{"formula": "WRuNiSi3", "sg": "R3m", "xc": "GGA-PBEsol", "V/N [Å³ per atom]": 14.6}
{"formula": "AuZn2Ag", "sg": "P4/mmm", "xc": "r²SCAN", "formation energy [eV/atom]": -0.13}
{"formula": "CuIn2BiSe2", "sg": "I-4m2", "xc": "GGA-PBEsol", "G_VRH [GPa]": 14.98, "VRH-averaged elastic modulus E [GPa]": 40.87, "c11 [GPa]": 78.81, "c12 [GPa]": 32.65, "c13 [GPa]": 43.03, "c33 [GPa]": 58.68}
{"formula": "Ta2VWN4", "sg": "P3m1", "case": "-3.6% biaxial strain in the (0001) plane", "xc": "MVS", "DOS within ~0.2 eV of EF [states/eV per atom]": 0.214}
{"formula": "TaAu5", "sg": "P-62m", "xc": "BEEF-vdW", "theoretical VBM–CBM gap [eV]": 0.00}
{"formula": "SrZrO3", "sg": "R3c", "case": "on the lattice of SrTiO3", "xc": "HSE", "theoretical VBM–CBM gap [eV]": 5.93}
{"formula": "ThFe2Si2", "sg": "I4/mmm", "xc": "GGA-PBEsol", "remark": "without LO-TO splitting", "highest Γ-point phonon frequency [cm-1]": 427}
{"formula": "CoAg2Cu2", "sg": "I4/mmm", "case": "+1% biaxial strain in the (001) plane", "xc": "GGA-PBEsol", "theoretical VBM–CBM gap [eV]": 0.00}
{"formula": "MoCr2C", "sg": "Cmcm", "xc": "SG4", "DOS within ~0.2 eV of EF [states/eV per atom]": 0.718}
{"formula": "FePtPd3Ir3", "sg": "Pmm2", "xc": "GGA-PBEsol", "V/N [Å³ per atom]": 14.1}
{"formula": "In3N2As", "sg": "I-4m2", "xc": "HSE", "theoretical VBM–CBM gap [eV]": 0.00}
{"formula": "VHfTaS6", "sg": "R-3", "case": "R-3 order with 100% unlike pairs", "xc": "GAM", "remark": "doubtful: it includes the strain energy of another functional's geometry", "formation energy [eV/atom]": -0.69}
{"formula": "ZrNbZn6", "sg": "Cmmm", "case": "Cmmm order", "xc": "r²SCAN", "ρ [g/cm^3]": 7.673, "nearest-neighbor distance averaged over all atoms [angstrom]": 2.750, "lattice parameter a [angstrom]": 5.611, "length of lattice vector b [angstrom]": 16.84, "c [angstrom]": 7.919}
{"formula": "YMn2B2", "sg": "I4/mmm", "xc": "LDA", "formation energy [eV/atom]": -0.40}
{"formula": "SbAl2NAs2", "sg": "Imm2", "xc": "LDA", "remark": "doubtful: it includes the strain energy of another functional's geometry", "formation energy [eV/atom]": -0.15}
{"formula": "ordered Mg0.25Cd0.75ZrBi", "sg": "Amm2", "xc": "PET-OMat-S (machine-learned potential)", "remark": "without LO-TO splitting", "highest Γ-point phonon frequency [cm-1]": 216}
{"formula": "PdWS2Se2", "sg": "C2/m", "xc": "HLE17", "DOS within ~0.2 eV of EF [states/eV per atom]": 0.587}
{"formula": "TaB", "sg": "Fm-3m", "case": "on the lattice of TaC", "xc": "r²SCAN", "nearest-neighbor distance averaged over all atoms [angstrom]": 2.231, "mean distance d_avg of the 6 nearest atoms from the B site [angstrom]": 2.231}
{"formula": "CaTiSeO6", "sg": "P312", "xc": "SevenNet-0 (machine-learned potential)", "V/N [Å³ per atom]": 12.4}
{"formula": "Ru4CuAl5", "sg": "P4/mmm", "case": "+3% uniaxial strain along [100]", "xc": "r²SCAN", "DOS within ~0.2 eV of EF [states/eV per atom]": 0.553, "ΔE vs. the undeformed cell [meV atom⁻¹]": 7.164, "applied uniaxial stress (σ > 0 for tension) [GPa]": 5.897}
{"formula": "Zr5Te4", "sg": "I4/m", "case": "+1% uniaxial strain along [100]", "xc": "r²SCAN", "V/N [Å³ per atom]": 25.5, "expt.": "unstrained Zr5Te4 (I4/m): volume = 24.74 Å³/atom (293 K, diffraction)"}
{"formula": "As6S2Te7", "sg": "C2/m", "xc": "MACE-MPA-0+D3(BJ) (machine-learned potential)", "formation energy [eV/atom]": -0.04}
{"formula": "ordered Ga0.25Al0.75P0.5Sb0.5", "sg": "Amm2", "xc": "GGA-PBEsol", "hole conductivity effective mass (directional harmonic mean) [m₀]": 0.204, "G_VRH [GPa]": 36.50, "VRH-averaged elastic modulus E [GPa]": 92.61, "polycrystalline Poisson's ratio ν (Hill average)": 0.269, "Vickers hardness (empirical model) [GPa]": 5.511}
{"formula": "delafossite AgAlO2", "sg": "R-3m", "case": "-0.75% uniaxial strain along [11-20]", "xc": "r²SCAN", "V/N [Å³ per atom]": 10.9, "expt.": "unstrained AgAlO2 (P63/mmc): volume = 11.09 Å³/atom (diffraction)"}